{"formula": "Hf2SnS2Se4", "sg": "P3m1", "case": "-3% biaxial strain in the (0001) plane", "xc": "PET-OMAD-S+D3(BJ) (machine-learned potential)", "remark": "without LO-TO splitting", "maximum zone-center phonon frequency (no LO-TO splitting) [cm-1]": 346}
{"formula": "ditungsten nitride", "sg": "P63/mmc", "case": "+1.6% biaxial strain in the (0001) plane, other dimensions held", "xc": "DFT-HSE06", "remark": "without LO-TO splitting", "maximum zone-center phonon frequency (no LO-TO splitting) [cm-1]": 571}
{"formula": "intermetallic MgTiAuZn", "sg": "F-43m", "xc": "DFT-PBEsol", "bulk elastic modulus [GPa]": 113}
{"formula": "ZrPt2", "sg": "Immm", "xc": "DFT-r2SCAN", "V/N [Å^3/atom]": 17}
{"formula": "intermetallic Mg5PdSn", "sg": "P4/mmm", "xc": "SG4", "bulk elastic modulus [GPa]": 55}
{"formula": "Hf4AsN2S", "sg": "P-6m2", "xc": "PET-OMat-S (machine-learned potential)", "bulk elastic modulus [GPa]": 174}
{"formula": "CeScSi (cerium scandium silicide)", "sg": "I4/mmm", "case": "-1% biaxial strain in the (001) plane", "xc": "DFT-PBEsol", "density of states within about 0.2 eV of the Fermi energy [states/eV per atom]": 3.030, "electron spin polarization in an energy window around EF [%]": 47.81, "maximum site-projected spin moment [μ_B]": 0.634, "strain-induced change in total energy [meV atom⁻¹]": 1.543, "average in-plane normal stress (+ tensile, − compressive) [GPa]": -1.250, "expt.": "unstrained CeScSi (P-1): ordered moment 1.51 μB (for Ce, 1.5 K, neutron powder diffraction)"}
{"formula": "Al2B", "sg": "P-3m1", "xc": "DFT-PBEsol", "frequency of the lowest Γ-point optical mode (negative values denote imaginary frequencies) [cm-1]": 106.0}
{"formula": "TaRu2Al3", "sg": "P4mm", "xc": "DFT-PBEsol", "remark": "without LO-TO splitting", "maximum zone-center phonon frequency (no LO-TO splitting) [cm-1]": 423}
{"formula": "Zn2PbSnSeTe3", "sg": "Pm", "xc": "DFT-PBEsol", "remark": "without LO-TO splitting", "maximum zone-center phonon frequency (no LO-TO splitting) [cm-1]": 191}
{"formula": "intermetallic Sc2Ag3", "sg": "I4/mmm", "case": "at 5 GPa", "xc": "DFT-PBEsol", "remark": "without LO-TO splitting", "maximum zone-center phonon frequency (no LO-TO splitting) [cm-1]": 251}
{"formula": "BI3", "sg": "P63/m", "case": "at 8 GPa", "xc": "PET-OMat-S+D3(BJ) (machine-learned potential)", "frequency of the lowest Γ-point optical mode (negative values denote imaginary frequencies) [cm-1]": 41.64}
{"formula": "intermetallic HfNb4", "sg": "R-3m", "xc": "DFT-HSE06", "remark": "without LO-TO splitting", "maximum zone-center phonon frequency (no LO-TO splitting) [cm-1]": 170}
{"formula": "Ti2Ag2C (titanium silver carbide)", "sg": "R-3m", "xc": "MACE-MPA-0 (machine-learned potential)", "remark": "without LO-TO splitting", "maximum zone-center phonon frequency (no LO-TO splitting) [cm-1]": 517}
{"formula": "intermetallic TiPdNiGa", "sg": "F-43m", "case": "on the lattice of TiPdNiAl", "xc": "OFR2", "magnetic moment [μB per atom]": 0.0}
{"formula": "cadmium metastannate", "sg": "C2/m", "xc": "DFT-HSE06", "theoretical Eg (direct) [eV]": 2.382, "expt.": "CdSnO3 (Pnma): band gap 3.0 eV (powder)"}